Computed values

Q: What does HSE06 give for a two-dimensional (2D) nanosheet of VCrBr3Cl3 (remark: doubtful)?
A: The ionisation energy is 7.55 eV.

Q: What does r2SCAN give for the TaSi3C4(11-20) surface (P3m1, no. 156) (6.3 Å film)?
A: The ionisation energy is 4.70 eV.

Measurements on ZnS (phase not stated) find an ionisation energy of 7.5 eV.
Task: estimate the HSE06@PBE result for the hexagonal ZnS(10-10) surface (13.3 Å film).
Answer: ionisation energy 6.84 eV

Q: What does PBEsol give for the (11-20) surface of CuPt-ordered InGaAs2 (R3m) (8.4 Å film)?
A: The ionisation energy is 5.00 eV.

Q: What does LDA give for a two-dimensional (2D) nanosheet of WSSe (R3m, no. 160) (2 layers) (remark: doubtful)?
A: The ionisation energy is 4.54 eV.

Task: estimate the r2SCAN+rVV10 result for a two-dimensional (2D) nanosheet of 2H-WTe2 (3 layers).
Answer: ionisation energy 4.78 eV

Task: estimate the RPBE result for the YSc2InN4(1 0 0) surface (I-4m2, no. 119) (4.6 Å film).
Answer: ionisation energy 3.14 eV

Task: estimate the r2SCAN result for the In2PAs(11-20) surface (R3m, no. 160) (8.6 Å film).
Answer: ionisation energy 5.31 eV

As measured, TiO2 (P42/mnm) has an ionisation energy of 7.67 eV (single crystal, (110) face, UPS work function plus XPS valence-band edge).
Task: estimate the WC result for the rutile TiO2(1 0 0) surface (P4_2/mnm, no. 136) (11.6 Å film).
Answer: ionisation energy 7.64 eV

Q: What does HSE06@PBE give for the (11-20) surface of InGaN2 (R3m) (8.5 Å film)?
A: The ionisation energy is 6.06 eV.

Task: estimate the RPBE result for the CuGaSeTe(0 1 0) surface (Cc, no. 9) (4.2 Å film).
Answer: ionisation energy 5.02 eV

Task: estimate the PBE result for the InSbTe3(0 1 0) surface (Cc, no. 9) (12.2 Å film).
Answer: ionisation energy 5.09 eV